When Te2V2O9 (Fdd2) is measured, the volume is 13.21 Å³/atom (diffraction). With GGA-PBE, we obtain for Te₂V₂O₉ (Fdd2) a cell volume per atom of 14 Å^3/atom.

Calculations on InAlO₃ (Cm) with SevenNet-l3i5 (machine-learned potential) yield a cell volume per atom of 12 Å^3/atom.

Calculations on TiSiO₄ (C2) (uniaxial strain ∥ [001]: +3%) with rigid-ion Morse (force field) yield a cell volume per atom of 19 Å^3/atom.

With PET-OMat-S (machine-learned potential), we obtain for Hg₂AsBr (R3m) a cell volume per atom of 34 Å^3/atom.

With rev-vdW-DF2, we obtain for Sn5MgO6 (P4mm) a cell volume per atom of 18 Å^3/atom.

Calculations on 4H-GeC (P6₃mc) ((0001) biaxial strain, ε = -2%) with r²SCAN yield a cell volume per atom of 12 Å^3/atom.

Calculations on Sr₂PbNbO₆ (I4/m) with r²SCAN yield a cell volume per atom of 15 Å^3/atom.

As measured, HgTe (F-43m) has a volume of 34.01 Å³/atom (diffraction). Calculations on zincblende HgTe with Stillinger-Weber (force field) yield a cell volume per atom of 34 Å^3/atom.

Calculations on Hf3Nb2O10 (I4/mmm) with MACE-MPA-0 (machine-learned potential) yield a cell volume per atom of 11 Å^3/atom.

With GGA-PBE, we obtain for PdAu₃Sn (P3m1) a cell volume per atom of 20 Å^3/atom.

Experimentally, unstrained Ge (Fd-3m) has a volume of 22.64 Å³/atom (298 K, diffraction). Calculations on hexagonal-diamond Ge ((0001) biaxial strain, ε = +1.2%) with Tersoff (force field) yield a cell volume per atom of 23 Å^3/atom.

Calculations on Li₆CoSn₂ (P6̄2m) with GGA-PBEsol yield a cell volume per atom of 17 Å^3/atom.

With PET-OMat-S (machine-learned potential), we obtain for MgZnO₂ (Pmn2₁) ((001) biaxial strain, ε = +0.8%) a cell volume per atom of 12 Å^3/atom.

With GGA-PBE, we obtain for TiSnS4 (Imma) a cell volume per atom of 23 Å^3/atom.

Calculations on CaAu5 (F-43m) (-3% biaxial strain in the (111) plane) with GGA-PBEsol yield a cell volume per atom of 19 Å^3/atom.

Calculations on Pb₂ZrSnO₆ (Fm3̄m) (under 5 GPa) with GGA-PBEsol yield a cell volume per atom of 13 Å^3/atom.